Simulation summary

Li4GeS4 [Pnma] was studied in AM05, where its mean atomic volume equals 18.6 Å³ per atom. As measured, Li4GeS4 (Pnma) has a volume of 18.59 Å³/atom (diffraction).

K2O2 [Cmce] was studied in AM05, where its mean atomic volume equals 19.0 Å³ per atom. Experiment gives it a volume of 19.10 Å³/atom (diffraction).

Li2MoO3(TeO3) [P2_1/c] was studied in vdW-DF-cx, where its mean atomic volume equals 12.1 Å³ per atom. As measured, Li2MoO3(TeO3) (P21/c) has a volume of 12.17 Å³/atom (293 K, diffraction).

Mn5Si3-type Ti5Si3 was studied in BEEF-vdW, where its mean atomic volume equals 15.4 Å³ per atom. Measurements on it find a volume of 15.57 Å³/atom (diffraction).

Within r2SCAN0, Rb3Ti3O(PO4)3(P2O7) [Pca2_1] is found to have a mean atomic volume of 13.6 Å³ per atom.

pyrite-type SiP2 [Pa-3] was studied in BLYP, where its mean atomic volume equals 16.9 Å³ per atom. In experiments on it, the volume is 15.28 Å³/atom (diffraction).

hexagonal CuSe was studied in DFT-PBE, where its mean atomic volume equals 20.6 Å³ per atom. Experiment gives it a volume of 19.31 Å³/atom (diffraction).

Within r2SCANh, Sm2Mn3Sb4S12 [C2/m] is found to have a mean atomic volume of 22.2 Å³ per atom. When Sm2Mn3Sb4S12 (C2/m) is measured, the volume is 22.05 Å³/atom (293 K, diffraction).